{"compound": "KPt2As2", "space_group": "I4/mmm, #139", "method": "GGA-PBEsol", "remark": "without LO-TO splitting", "highest Γ-point phonon frequency [cm-1]": 194}
{"compound": "monoclinic BaBiO3", "space_group": "C2/m, #12", "method": "r²SCAN", "remark": "without LO-TO splitting", "highest Γ-point phonon frequency [cm-1]": 515, "experiment": "highest zone-centre phonon = 565 cm⁻¹ (breathing-distorted perovskite, Raman scattering)"}
{"compound": "Ti3PtSe8", "space_group": "P-3m1, #164", "method": "HSE06+D3(BJ)", "remark": "without LO-TO splitting", "highest Γ-point phonon frequency [cm-1]": 341}
{"compound": "Rb3VSe4", "space_group": "I-43m, #217", "method": "PET-OMat-S (machine-learned potential)", "remark": "without LO-TO splitting", "highest Γ-point phonon frequency [cm-1]": 354}
{"compound": "Ni3InSn2", "space_group": "P6/mmm", "system": "+3% biaxial strain in the (0001) plane", "method": "HSE", "remark": "without LO-TO splitting", "highest Γ-point phonon frequency [cm-1]": 246}
{"compound": "LuNbGe4", "space_group": "Amm2, #38", "system": "at the lattice parameters of LuHfGe4", "method": "PET-OMAD-S (machine-learned potential)", "remark": "without LO-TO splitting", "highest Γ-point phonon frequency [cm-1]": 223}
{"compound": "Mg3BN3", "space_group": "P4/mmm, #123", "system": "-1.2% axial strain in the [110] direction", "method": "r²SCAN", "remark": "without LO-TO splitting", "highest Γ-point phonon frequency [cm-1]": 1779}
{"compound": "AgAlSiS4", "space_group": "I-4, #82", "system": "+0.5% (001) biaxial strain", "method": "N12", "remark": "without LO-TO splitting", "highest Γ-point phonon frequency [cm-1]": 532}
{"compound": "Cd3Zn2STe4", "space_group": "Cm", "method": "PET-MAD-S 1.6 (machine-learned potential)", "remark": "without LO-TO splitting", "highest Γ-point phonon frequency [cm-1]": 282}
{"compound": "Rh2Ni3", "space_group": "Immm", "system": "-1.5% biaxial strain in the (100) plane", "method": "r²SCAN", "remark": "without LO-TO splitting", "highest Γ-point phonon frequency [cm-1]": 257}
{"compound": "delafossite PdCoO2", "method": "PET-OMAD-S (machine-learned potential)", "remark": "without LO-TO splitting", "highest Γ-point phonon frequency [cm-1]": 690, "experiment": "highest zone-centre phonon = 730 cm⁻¹ (delafossite, single crystal)"}
{"compound": "pyrite-type GeN2", "system": "+1% (001) biaxial strain", "method": "r2SCAN+D3(BJ)", "remark": "without LO-TO splitting", "highest Γ-point phonon frequency [cm-1]": 980}
{"compound": "IrCu2Al", "space_group": "I4/mmm, #139", "method": "HSE", "remark": "without LO-TO splitting", "highest Γ-point phonon frequency [cm-1]": 281}
{"compound": "CdZnHg2STe3", "space_group": "Amm2, #38", "system": "-1.6% (001) biaxial strain", "method": "GGA-PBEsol", "remark": "without LO-TO splitting", "highest Γ-point phonon frequency [cm-1]": 236}
{"compound": "LaAuO2", "space_group": "R-3m, #166", "system": "+1.5% biaxial strain parallel to (0001), zero out-of-plane strain", "method": "r²SCAN", "remark": "without LO-TO splitting", "highest Γ-point phonon frequency [cm-1]": 621}
{"compound": "γ-TiAl", "space_group": "P4/mmm, #123", "method": "LDA", "remark": "without LO-TO splitting", "highest Γ-point phonon frequency [cm-1]": 320}